Pd6WTa [Cmmm]
functional: PBEsol+DMFT
highest long-lived on-site d-electron moment in the paramagnetic (PM) phase: 0.025 μB
largest equal-time local magnetic moment of any d shell: 0.781 μB
m*/m_band: 1.016

MoKCs2BrF5 [I4mm], -3% biaxial strain in the (001) plane
functional: DFT-r2SCAN
largest on-site spin moment: 1.957 μB
ΔE vs. the undeformed cell: 5.756 meV/atom
⟨σ∥⟩ (tension positive): -0.953 GPa

PbSi6C2Ge5 [R3m]
functional: DFT-PBEsol
E_form: 0.33 eV per atom

H4GeNCl3 [R3], at 2 GPa
functional: vdW-DF2
softest optical mode frequency at q = 0 (negative if unstable): 60.61 cm⁻¹

hexagonal WSi2, -0.8% uniaxial strain along [11-20]
functional: DFT-r2SCAN
softest optical mode frequency at q = 0 (negative if unstable): 161.4 cm⁻¹

Ba3Sb2 [P-3m1], on the lattice of Ba3Bi2
functional: DFT-PBEsol
calculated minimum direct energy gap: 0.528 eV

RhZr2P [Amm2]
functional: AM05
density of electronic states g(E) within roughly 0.2 eV on either side of the Fermi level: 0.766 states/eV per atom
mean carrier speed at the Fermi energy: 3.291 10⁵ m/s

TeO2 [Fdd2], +3% shear strain between [100] and [010]
functional: revTPSS
calculated band gap: 3.28 eV
measured: unstrained TeO2 (P41212): band gap = 3.58 eV (powder, 295 K, diffuse reflectance)